Computed values

La₂NiGa₁₀ (space group No. 139); r2SCAN; cell volume per atom 18.9 Å³ per atom
Zr₂Ni₁₄Si₃ (space group No. 166); r2SCAN; cell volume per atom 11.7 Å³ per atom
K₂LiPuBr₆ (space group No. 14); r2SCAN+U; cell volume per atom 32.2 Å³ per atom
KNaS₂ (space group No. 189); r2SCAN+rVV10; cell volume per atom 26.1 Å³ per atom
W₂Mo (space group No. 139); r2SCAN; cell volume per atom 15.8 Å³ per atom
TaSn (space group No. 198); r2SCAN; cell volume per atom 19.9 Å³ per atom
PaOsSn (space group No. 189); r2SCAN; cell volume per atom 21.1 Å³ per atom
TiPd₆Zn₅ (space group No. 10); r2SCAN; cell volume per atom 14.2 Å³ per atom
C₂₂H₁₈N₂O₄ (space group No. 2); r2SCAN+rVV10; cell volume per atom 9.3 Å³ per atom; vs experimental value: volume = 9.81 Å³/atom (150 K, diffraction)
C11H8N2OPbS (space group P-1); r2SCAN+rVV10; cell volume per atom 11.2 Å³ per atom; vs experimental value: volume = 11.57 Å³/atom (173 K, diffraction)
HfTiMo14 (space group Cmmm); r2SCAN; cell volume per atom 15.9 Å³ per atom
KYP₂O₇ (space group No. 63); r2SCAN; cell volume per atom 14.7 Å³ per atom
Fe₅O₃F₇ (space group No. 5); r2SCAN+U; cell volume per atom 11.5 Å³ per atom
MgRuGa₂ (space group No. 63); r2SCAN; cell volume per atom 16.1 Å³ per atom
NbVCo2Sn2 (space group Pm); r2SCAN; cell volume per atom 16.7 Å³ per atom
Ag₃Ga₈Al₂ (space group No. 12); r2SCAN; cell volume per atom 18.2 Å³ per atom
Sc3Mg2Al (space group P-3m1); r2SCAN; cell volume per atom 21.6 Å³ per atom
Ca₃NiCl₈ (space group No. 166); r2SCAN+U+rVV10; cell volume per atom 25.6 Å³ per atom
Cs6Ag2Br3Cl (space group C2/m); r2SCAN+rVV10; cell volume per atom 47.5 Å³ per atom
LiH₂Cl (space group No. 38); r2SCAN+rVV10; cell volume per atom 16.8 Å³ per atom
RbMgInBr₆ (space group No. 163); r2SCAN+rVV10; cell volume per atom 34.4 Å³ per atom
K2WO2F4 (space group C2/m); r2SCAN; cell volume per atom 15.1 Å³ per atom
LiYW₂O₈ (space group No. 13); r2SCAN; cell volume per atom 12.2 Å³ per atom
Y2NpPuO8 (space group P-1); r2SCAN+U; cell volume per atom 12.7 Å³ per atom
BaAgVS₄ (space group No. 11); r2SCAN+rVV10; cell volume per atom 23.6 Å³ per atom
Ba(IO₃)₂·H₂O (space group No. 15); r2SCAN; cell volume per atom 15.0 Å³ per atom; vs experimental value: volume = 14.91 Å³/atom (diffraction)
Sb₂O(SO₄)(TeO₃) (space group No. 2); r2SCAN; cell volume per atom 15.4 Å³ per atom
C₂H₈N₁₀O₂ (space group No. 14); r2SCAN+rVV10; cell volume per atom 8.3 Å³ per atom
NiRhCu2 (space group P4mm); r2SCAN; cell volume per atom 11.9 Å³ per atom
C₁₁H₉N₃O (space group No. 2); r2SCAN+rVV10; cell volume per atom 9.1 Å³ per atom; vs experimental value: volume = 9.69 Å³/atom (173 K, diffraction)
TlCaUBr₆ (space group No. 163); r2SCAN+U; cell volume per atom 38.7 Å³ per atom
Li₂CaMnCl₆ (space group No. 146); r2SCAN+U; cell volume per atom 21.9 Å³ per atom